Q: What does PET-OMat-S (machine-learned potential) give for InTlSe2 in I4/mcm?
A: The c44 is 6.06 GPa, the VRH Poisson's ratio is 0.320, the longitudinal acoustic velocity (polycrystalline average) is 2.261 km/s, the v_t (polycrystal) is 1.164 km/s and the elastic Debye temperature θ_D is 125.1 K.
When it is measured, the C44 is 11.88 GPa (single crystal, ultrasonic pulse-echo overlap).

Task: estimate the PET-OMAD-S (machine-learned potential) result for La2AgGaSb4 in P-4m2 (remark: doubtful: it relaxed to a cell whose proportions differ from the given one's by over 8%).
Answer: c44 11.07 GPa, VRH Poisson's ratio 0.375, longitudinal acoustic velocity (polycrystalline average) 3.230 km/s, v_t (polycrystal) 1.444 km/s and elastic Debye temperature θ_D 164.9 K

Task: estimate the PET-OMat-S (machine-learned potential) result for Mg5STe4 in R3m.
Answer: c44 10.15 GPa, VRH Poisson's ratio 0.348, longitudinal acoustic velocity (polycrystalline average) 3.886 km/s, v_t (polycrystal) 1.876 km/s and elastic Debye temperature θ_D 197.6 K

Task: estimate the SevenNet-l3i5 (machine-learned potential) result for Ni3Pt3PdMn in P4mm.
Answer: c44 2.23 GPa and VRH Poisson's ratio 0.414